DFT results

* As1 Ca1 K1 (space group F-43m, cubic): r2SCAN+rVV10 ΔH_f -0.87 eV/atom
* Mo1 N1 (space group R-3m, rhombohedral): r2SCAN ΔH_f -0.42 eV/atom; vs observed: Mo1 N1 (phase not stated): formation enthalpy -17 kcal/mol
* Na1 P2 S6 V1 (space group Fdd2, orthorhombic): r2SCAN ΔH_f -0.76 eV/atom
* Al4 Na2 O16 Si4 Sr1 (space group Iba2, orthorhombic): r2SCAN ΔH_f -3.12 eV/atom
* ZrOSe (space group P-6m2): HSE06+D3 ΔH_f -2.45 eV/atom
* Ni1 Sr8 (space group P-6m2, hexagonal): r2SCAN ΔH_f 0.02 eV/atom
* Ca1 H4 K2 (space group I4/mmm, tetragonal): r2SCAN ΔH_f -0.43 eV/atom
* Ni1 Se4 Ta2 (space group P3m1, trigonal): r2SCAN+rVV10 ΔH_f -0.74 eV/atom
* Al1 B2 Cr2 (space group Cmmm, orthorhombic): PBE ΔH_f -0.47 eV/atom
* BiGaO3 (space group Pcca): r2SCAN+rVV10 ΔH_f -1.74 eV/atom
* Li11 Mo1 O40 Tc9 (space group Amm2, orthorhombic): r2SCAN ΔH_f -1.83 eV/atom
* Ca2 F6 Mg1 (space group Immm, orthorhombic): r2SCAN+rVV10 ΔH_f -4.08 eV/atom
* Fe1 Ge1 O3 (space group P1, triclinic): r2SCAN+U ΔH_f -1.76 eV/atom
* Ba1 Cu1 S4 V1 (space group Ama2, orthorhombic): PBE ΔH_f -1.16 eV/atom
* F4 Li1 V1 (space group I41md, tetragonal): r2SCAN+rVV10 ΔH_f -3.28 eV/atom
* Ba3 Mn1 O4 (space group Pmn21, orthorhombic): r2SCAN+rVV10 ΔH_f -2.52 eV/atom
* Cl9 Cs3 Nb2 (space group P63/mmc, hexagonal): r2SCAN+rVV10 ΔH_f -2.01 eV/atom
* Cu1 Rb1 Se1 (space group Cmcm, orthorhombic): r2SCAN ΔH_f -0.77 eV/atom
* VIrPt2 (space group Cmcm): r2SCAN ΔH_f -0.45 eV/atom
* Cu1 F4 Mn1 (space group Pc, monoclinic): r2SCAN+U ΔH_f -2.39 eV/atom
* O4 Pa1 Y1 (space group I41/amd, tetragonal): r2SCAN+rVV10 ΔH_f -4.08 eV/atom
* Ga1 Pt3 (space group P63/m, hexagonal): r2SCAN ΔH_f -0.41 eV/atom; vs observed: Ga1 Pt3 (Pm-3m): formation enthalpy -165 kJ/mol (powder, direct synthesis calorimetry at 1373 K)
* Ba2LuO3F (space group P4/nmm): HSEsol ΔH_f -3.36 eV/atom
* Na1 S2 Sb1 (space group Pnma, orthorhombic): PBE ΔH_f -0.66 eV/atom